Simulation summary

## Cu6GeO8 (Fm-3m), at 6 GPa
DFT-LDA results
density of states within about 0.4 eV of the Fermi energy: 0.422 states/eV per atom

## Pt₂Ni₃CuAl₆ (Amm2)
SCAN results
density of states within about 0.4 eV of the Fermi energy: 0.320 states/eV per atom

## MnNi₅ (Imm2)
HSE06 hybrid DFT results
remark: not the ground state
density of states within about 0.4 eV of the Fermi energy: 0.335 states/eV per atom
spin polarization P close to the Fermi level: -22.22 %
largest local spin magnetic moment μ_spin: 4.157 μB

## MgFePdPt (Pmma), Pmma-type order, 75% pairs of dissimilar atoms
DFT (PBEsol) results
density of states within about 0.4 eV of the Fermi energy: 0.684 states/eV per atom
spin polarization P close to the Fermi level: -61.44 %
largest local spin magnetic moment μ_spin: 3.040 μB
energy relative to the ordered Pmmm structure: -2.967 meV/atom

## Au₃AlSbBi (P2₁/m)
rMS-RPBEl results
density of states within about 0.4 eV of the Fermi energy: 0.359 states/eV per atom

## WTiCo₈Al₂ (P3m1)
DFT-LDA results
density of states within about 0.4 eV of the Fermi energy: 1.296 states/eV per atom
spin polarization P close to the Fermi level: -4.64 %
largest local spin magnetic moment μ_spin: 0.485 μB

## WTiMo₂Te₈ (Imm2)
r2SCAN+rVV10 results
density of states within about 0.4 eV of the Fermi energy: 0.393 states/eV per atom

## Nb₂CN (P3̄m1), +1.5% isotropic strain within the (101̄0) plane
DFT-LDA results
density of states within about 0.4 eV of the Fermi energy: 0.414 states/eV per atom

## Mg₄Pd₆SnPb (C2/m)
r2SCAN meta-GGA results
density of states within about 0.4 eV of the Fermi energy: 0.346 states/eV per atom

## RuPd₃Ir₂Si₃ (Cm)
DFT (PBEsol) results
density of states within about 0.4 eV of the Fermi energy: 0.680 states/eV per atom
energy relative to the ordered Amm2 structure: 0.981 meV/atom

## La₄Sc₄Ge₄CN (Cmmm), uniaxially strained by +2.4% along [100], zero transverse strain
SG4 results
density of states within about 0.4 eV of the Fermi energy: 0.517 states/eV per atom

## UCu2Si2 (I4/mmm)
r2SCAN meta-GGA results
density of states within about 0.4 eV of the Fermi energy: 0.570 states/eV per atom
largest local spin magnetic moment μ_spin: 2.354 μB
experimental value: ordered moment 2 μB (for U, neutron powder diffraction)

## ZrPtSb (Pnma)
HSE06 hybrid DFT results
density of states within about 0.4 eV of the Fermi energy: 0.393 states/eV per atom

## HfCoGe (Pnma)
N12 results
density of states within about 0.4 eV of the Fermi energy: 0.719 states/eV per atom

## NiPt₃Si₈ (Pm3̄m), +2.4% isotropic strain within the (110) plane
BLYP results
density of states within about 0.4 eV of the Fermi energy: 0.338 states/eV per atom

## Ti₃TaC₃ (Cmcm), +1.6% isotropic strain within the (010) plane
r2SCAN+SOC results
density of states within about 0.4 eV of the Fermi energy: 0.365 states/eV per atom

## Ba₃FeSn₂O₉ (P3̄m1), +0.8% strain applied along the [112̄0] axis
r2SCAN meta-GGA results
density of states within about 0.4 eV of the Fermi energy: 0.113 states/eV per atom
spin polarization P close to the Fermi level: 80.82 %
largest local spin magnetic moment μ_spin: 3.521 μB
E(ε) − E(0): 0.496 meV/atom
stress along the uniaxial loading direction (positive for tension): 1.712 GPa

## Mn₃Fe₃PdNi (C2/m)
MS-PBEl results
density of states within about 0.4 eV of the Fermi energy: 0.689 states/eV per atom
spin polarization P close to the Fermi level: 35.08 %
largest local spin magnetic moment μ_spin: 3.402 μB

## BaY₂Se₃ (P3̄m1), P3m1-type order, 33% pairs of dissimilar atoms
DFT-LDA results
density of states within about 0.4 eV of the Fermi energy: 0.436 states/eV per atom

## SrPdIn3Ga (Cm)
optB88-vdW results
density of states within about 0.4 eV of the Fermi energy: 0.401 states/eV per atom

## Ru2Ni3PtAl6 (P4/mmm)
DFT (PBEsol) results
density of states within about 0.4 eV of the Fermi energy: 0.390 states/eV per atom
Voigt–Reuss–Hill shear modulus: 88.41 GPa
Young's modulus (Voigt–Reuss–Hill average): 229.6 GPa
elastic stiffness c11: 263.9 GPa
elastic stiffness c12: 148.2 GPa
elastic stiffness c13: 149.5 GPa

## TaNb3N4 (C2/m)
rev-vdW-DF2 results
density of states within about 0.4 eV of the Fermi energy: 0.204 states/eV per atom

## chromium diantimonide (Pnn2)
r2SCAN+rVV10 results
density of states within about 0.4 eV of the Fermi energy: 0.285 states/eV per atom
largest local spin magnetic moment μ_spin: 2.968 μB
experimental value: CrSb2 (orthorhombic marcasite, Pnnm): ordered moment 1.9 μB (for Cr, neutron diffraction)

## MgTi2O4 (Fd-3m), -2.4% biaxial strain in the (111) plane
DFT (PBEsol) results
density of states within about 0.4 eV of the Fermi energy: 0.567 states/eV per atom
E(ε) − E(0): 10.95 meV/atom
⟨σ∥⟩ (tension positive): -6.657 GPa

## Nb₆Cr₅Ni (Immm), -3.6% strain applied along the [001] axis
r2SCAN meta-GGA results
density of states within about 0.4 eV of the Fermi energy: 0.898 states/eV per atom
E(ε) − E(0): 9.087 meV/atom
stress along the uniaxial loading direction (positive for tension): -5.817 GPa

## TaNbCo₄ (P3̄m1)
AM05 results
density of states within about 0.4 eV of the Fermi energy: 1.526 states/eV per atom
spin polarization P close to the Fermi level: -11.50 %
largest local spin magnetic moment μ_spin: 0.946 μB

## YNbSe₄ (C2/c)
rMS-RPBEl results
density of states within about 0.4 eV of the Fermi energy: 0.091 states/eV per atom

## Zr₂S₂SeTe (P2₁/m)
BEEF-vdW results
density of states within about 0.4 eV of the Fermi energy: 0.198 states/eV per atom

## SnPbGe₃Si (Cc)
r2SCAN-L results
density of states within about 0.4 eV of the Fermi energy: 0.068 states/eV per atom

## Ni₆Ag₂SnPb₁₁ (Pm)
r2SCAN+rVV10 results
density of states within about 0.4 eV of the Fermi energy: 0.468 states/eV per atom

## Cu₂HgGeTe₄ (Ama2)
r2SCAN meta-GGA results
density of states within about 0.4 eV of the Fermi energy: 0.364 states/eV per atom
energy relative to the ordered I4̄2m structure: 57.06 meV/atom

## MoNbS₄ (Pmmn)
rVV10 results
density of states within about 0.4 eV of the Fermi energy: 0.559 states/eV per atom